Computed values

PdCo5NiAgIn4 in Pmm2; DFT-PBE; mean distance from Co to its 10 nearest neighbours 2.623 Å
PbBr2 in Cmce; HSE06@PBE; calculated band gap 3.2 eV [measured: PbBr2 (Pnma): optical gap = 3.93 eV (8 K, two-photon excitation spectroscopy)]
ordered Ga₀.₄Al₀.₆Sb in Cm, No. 8, neutral Ga-on-Al antisite defect (Ga_{Al}) (site 1 of 3), 30-atom cell; DFT (LDA); calculated widest gap near the Fermi level 0.513 eV; calculated gap between filled and empty levels 0.513 eV
NaSnP in Cmc21, Ge substituting for P, under +1% of biaxial strain in the (10-10) plane (on the ordered crystal's own axes), 1 in 8; HSE03; calculated widest gap near the Fermi level 0.593 eV; calculated gap between filled and empty levels 0.000 eV; largest spin moment on one atom 0.193 μB [measured: undoped NaSnP (P63mc): optical gap = 0.95 eV (from a Tauc plot for an indirect gap, at an unstated temperature, by diffuse reflectance)]
Ni₂Cu₃(1 0 0) in C2/m, No. 12, 10.8 Å film; SevenNet-l3i5 (machine-learned potential); surface energy 1.9 J/m²
BP in P6₃/mmc, No. 194, 2D form, 2 layers; DFT (LDA); cleavage energy 0.2 J/m²
AgNiAl(1 1 0) in I4mm, No. 107, 6.4 Å film; DFT-PBE; calculated band gap 0.0 eV
NaLiS in F-43m, No. 216; PET-OMAD-S (machine-learned potential); bulk modulus 44 GPa